V-Mn-Al compound V₃Mn₂Al in P4/mmm by r²SCAN → V/N 12.4 Å³/atom
Ca₂IrO₄ (calcium iridium oxide) in I4/mmm by r²SCAN → V/N 12.7 Å³/atom; vs expt.: Ca2IrO4 (P-62m): volume = 11.70 Å³/atom (diffraction)